Simulation summary

Within PET-MAD-S 1.6 (machine-learned potential), Ta3VW4 [Cmmm] (remark: without LO-TO splitting) is found to have a maximum zone-center phonon frequency (no LO-TO splitting) of 229 cm^-1.
Within PBEsol, Ba1 O1 Sn1 Sr2 [P4/mmm, #123] (remark: without LO-TO splitting) is found to have a maximum zone-center phonon frequency (no LO-TO splitting) of 246 cm^-1.
S2 Se1 Sn2 Te1 [P3m1, #156] was studied in r2SCAN+rVV10 (remark: without LO-TO splitting), where its maximum zone-center phonon frequency (no LO-TO splitting) equals 316 cm^-1.
Cl1 O2 Rb1 [Cmcm, #63] was studied in r2SCAN (remark: without LO-TO splitting), where its maximum zone-center phonon frequency (no LO-TO splitting) equals 829 cm^-1.
beta-Si3N4 (under 9 GPa pressure) was studied in r2SCAN (remark: without LO-TO splitting), where its maximum zone-center phonon frequency (no LO-TO splitting) equals 1110 cm^-1. When Si3N4 (beta, P63/m) at ambient pressure is measured, the highest zone-centre phonon is 1045 cm⁻¹ (ceramic, 300 K, micro-Raman).
antiperovskite Mn3CuN [Pm-3m, #221] was studied in r2SCAN (remark: not the ground state; without LO-TO splitting), where its maximum zone-center phonon frequency (no LO-TO splitting) equals 661 cm^-1.
S2 Sc2 Te1 [Immm, #71] was studied in PET-OMAD-S (machine-learned potential) (remark: without LO-TO splitting), where its maximum zone-center phonon frequency (no LO-TO splitting) equals 324 cm^-1.
Cu1 La1 Rh1 Y1 [Amm2, #38] was studied in PBEsol (remark: without LO-TO splitting), where its maximum zone-center phonon frequency (no LO-TO splitting) equals 174 cm^-1.